## monoclinic ScVAs2Br2 (space group Pm), sheet, 2 layers
DFT (LDA) results
calculated E_g (direct): 0.539 eV

## α-cristobalite SiO2, (001) surface, 12.0 Å film
PBE+D3 results
calculated E_g (direct): 3.884 eV
expt.: bulk SiO2 (P42/mnm): optical gap = 8.75 eV (single crystal, 290 K, optical absorption threshold)

## rhombohedral C3Si2 (space group R3m), neutral V_Si (site 1 of 4), 40-atom cell, Si-rich
SevenNet-l3i5 (machine-learned potential) results
defect formation enthalpy ΔH_f: 4.62 eV

## orthorhombic PbSn (space group Pmma), (110) surface, 11.8 Å film
DFT-PBEsol results
D(E) averaged from about 0.2 eV below to about 0.2 eV above E_F: 0.570 states/eV per atom

## GaIn3N4 (space group P-43m), Zn substituting for Ga, 1 in 4
DFT-r2SCAN results
calculated largest E_g near the Fermi energy: 0.287 eV
calculated occupied-unoccupied gap: 0.000 eV

## orthorhombic BaSi (space group Cmcm), (001) surface, 16.4 Å film
rSCAN results
remark: doubtful: it includes the strain energy of another functional's geometry
surface energy σ: 0.47 J/m²

## trigonal Mo4BCP2 (space group P-3m1), As_P, 1 in 8
DFT-PBE results
substitutional energy: 0.55 eV

## tetragonal NaYBi (space group I4/mmm), (100) surface, 9.6 Å film
DFT-PBEsol results
average distance from each atom to its closest neighbor: 3.132 angstrom
separation of the film's two opposite outermost atomic planes: 7.559 angstrom
separation of the closest pair of atoms: 3.072 angstrom

## 2H-Si0.5Ge0.5, P_Ge, 1 in 24
DFT-PBE results
calculated largest E_g near the Fermi energy: 0.239 eV
calculated occupied-unoccupied gap: 0.000 eV
expt.: Si0.5Ge0.5 (alloy, amorphous): optical gap = 1.43 eV (film, hydrogenated a-Si,Ge:H, about 50 at.% Ge, magnetron sputtered, Tauc plot)

## NbC, (001) film, about 11 Å thick, with Ta for the outermost Nb
DFT-PBEsol results
D(E) averaged from about 0.2 eV below to about 0.2 eV above E_F: 0.400 states/eV per atom

## monoclinic InGaAlN3 (space group P2_1), (100) surface, 9.8 Å film
DFT-PBEsol results
ionisation energy: 5.46 eV

## monoclinic Pb2Sn4S3Se3 (space group Pm)
DFT (LDA) results
compression modulus: 53 GPa

## TlInS2-II, neutral Cu_i, 28-atom cell
DFT-PBEsol results
maximum host-atom displacement: 0.700 angstrom

## hexagonal ordered W0.25Mo0.75S2 (space group P-6m2), Br_S (site 4 of 4), 1 in 24
DFT-r2SCAN results
remark: doubtful: the moment doesn't fit the electron count, so bands are partly filled on this k-mesh
net spin magnetization integrated over the cell: 0.623 Bohr magnetons
max. atomic spin moment m_s: 0.093 Bohr magnetons

## Cd2SiO4 (space group Pbam)
HSE06+D4 results
calculated band gap: 2.40 eV

## geikielite (MgTiO3) (space group R-3), Cu substituting for Mg, 1 in 8
DFT-PBEsol results
a: 5.046 angstrom
c-axis length: 13.85 angstrom
average distance from the dopant site to its 6 nearest neighbors: 2.088 angstrom
per-atom volume change ΔV/V_0: -0.208 %